{"compound": "ZnTe", "space_group": "F-43m", "observed": "longitudinal speed of sound = 3.8 km/s (298 K), Debye temperature = 225 K (from low-temperature elastic constants, on a single crystal)", "method": "rev-vdW-DF2", "sound velocity, longitudinal [km/s]": 3.68, "shear-wave speed [km/s]": 2.00, "θ_D [K]": 215}
{"compound": "B11 TiAg", "space_group": "P4/nmm", "observed": "formation enthalpy = -3.199 kJ/mol (powder, direct synthesis calorimetry)", "method": "HSE06+D3", "formation energy from the elements [eV atom⁻¹]": -0.05}
{"compound": "B2 TiOs", "space_group": "Pm-3m", "method": "r2SCAN+rVV10, corrected for spin-orbit coupling", "formation energy from the elements [eV atom⁻¹]": -0.79}
{"compound": "grossite CaAl4O7", "observed": "formation enthalpy = -3999 kJ/mol (grossite, 298 K)", "method": "BEEF-vdW", "formation energy from the elements [eV atom⁻¹]": -3.10}
{"compound": "Zn3P2S8", "space_group": "P-4n2", "observed": "volume = 21.31 Å³/atom (diffraction)", "method": "PBE0", "volume per atom [Å^3/atom]": 21.8}
{"compound": "YAH (YAlO3)", "observed": "volume = 12.34 Å³/atom (diffraction)", "method": "revTPSS", "volume per atom [Å^3/atom]": 11.9}
{"compound": "cubic double perovskite Ba2MgWO6", "observed": "volume = 13.35 Å³/atom (diffraction)", "method": "PBE+D3", "volume per atom [Å^3/atom]": 13.3}
{"compound": "sinoite (Si2ON2)", "observed": "volume = 11.81 Å³/atom (diffraction)", "method": "r2SCANh", "volume per atom [Å^3/atom]": 11.8}